According to r²SCAN+rVV10, the rhombohedral SiAsSe3 (0001) surface [R-3, rhombohedral] has a surface energy of 0.12 J/m².

According to r²SCAN+rVV10, tetragonal ZnHgMg2S4 [I-42m, tetragonal] has a shear modulus of 21 GPa and a Young's modulus of 58 GPa.

According to DFT (r2SCAN), monoclinic Au2Ni4Si7 [C2/m, monoclinic] has a volume of 13.8 Å³ per atom.

According to DFT (r2SCAN), tetragonal AlOs5Hf4 [P4/mmm, tetragonal] has a formation energy of -0.70 eV per atom.

According to DFT (r2SCAN), the (101) surface of Ag2GaBO4 [I-4] has a surface energy of 0.59 J/m².

At the r²SCAN+rVV10 level, the trigonal Mg5Te4Se (11-21) surface [P3m1, trigonal] shows a surface energy of 0.49 J/m².

At the DFT (r2SCAN) level, the (0001) surface of Hf5ZnSb3 [P63/mcm] shows a work function of 3.46 eV.

At the DFT (r2SCAN) level, the orthorhombic FeAsO3 (001) surface [Pnma, orthorhombic] shows an ionization energy of 5.90 eV.

According to DFT (r2SCAN), Nd2Cu2Hg [Cmmm] (remark: not an altermagnet) has a spin polarisation of a current along its best direction of 0.00 %, a largest altermagnetic splitting of 0.00 eV and a mean altermagnetic splitting of 0.000 eV.

According to DFT (r2SCAN), monoclinic Ir7Co3 [C2/m, monoclinic] has a theoretical band gap of 0.00 eV.

At the r²SCAN+rVV10 level, CuS [F-43m] shows a volume of 17.0 Å³ per atom. As measured, CuS (P63/mmc) has a volume of 16.97 Å³/atom (diffraction).

According to derived from r²SCAN and from the RPA on formation and cohesion (on r²SCAN's orbitals), HfO2 [P42/nmc] has an excess of the RPA's formation energy over the functional's of 0.024 eV per atom.

According to DFT (r2SCAN), Ca3MoO6 [R-3] has a volume of 13.8 Å³ per atom.

According to hybrid DFT (HSE06), monoclinic AlSr2NaP3 [C2/m, monoclinic] has a theoretical least direct gap of 0.98 eV.

At the r²SCAN+rVV10 level, cotunnite-type strontium dihydride [Pnma, orthorhombic] shows a formation energy of -0.69 eV per atom. In experiments on SrH2 (Pnma), the formation enthalpy is -180 kJ/mol, or -0.622 eV/atom (orthorhombic).

According to DFT (r2SCAN), GaAlP2 [P-4m2] has a volume of 20.4 Å³ per atom.

At the DFT (r2SCAN) level, tetragonal Pt6NiTi [P4/mmm, tetragonal] shows a formation energy of -0.53 eV per atom.

According to DFT (r2SCAN), orthorhombic Zn5Co3 [Cmmm, orthorhombic] has a density of 8.37 g/cm³, an energy above competing phases of 65 meV/atom, a cohesive energy of 2.70 eV/atom and a states at Fermi level of 0.29 per eV per atom.

At the spin-polarised G0W0 from HSE06 level, orthorhombic VMgO3 [Pnma, orthorhombic] shows a margin from the conduction edge up to the lowest empty d level by G0W0 from HSE06 of 0.00 eV.

According to DFT (r2SCAN), CuAu-ordered GaInP2 [P-4m2, tetragonal] has a formation energy of -0.42 eV per atom.

According to DFT (r2SCAN), wurtzite magnesium telluride [P6_3mc, hexagonal] has a magnetic moment of 0.00 μB per atom.

At the DFT (r2SCAN) level, monoclinic Zr5HfN6 [C2/m, monoclinic] shows a density of 8.30 g/cm³, an energy above competing phases of 27 meV/atom, a cohesive energy of 7.23 eV/atom and a states at Fermi level of 0.31 per eV per atom.

At the r²SCAN+U level, triclinic V3InO8 [P1, triclinic] shows a magnetic moment of 0.17 μB per atom.

At the the RPA on formation and cohesion (on r²SCAN's orbitals) level, monoclinic YBr2Cl [C2/m, monoclinic] shows a formation energy by the RPA of -2.30 eV per atom and a cohesive energy by the RPA of 4.24 eV per atom.